DFT results

Crystal & Space group & System & Method & Average volume per atom [Å^3/atom] & measured \\
\hline
chalcopyrite CuGaSe₂ & I4̄2d & at p = 2 GPa & PBEsol & 21 & CuGaSe2 (I-42d) at ambient pressure: volume 21.76 Å³/atom (293 K, diffraction) \\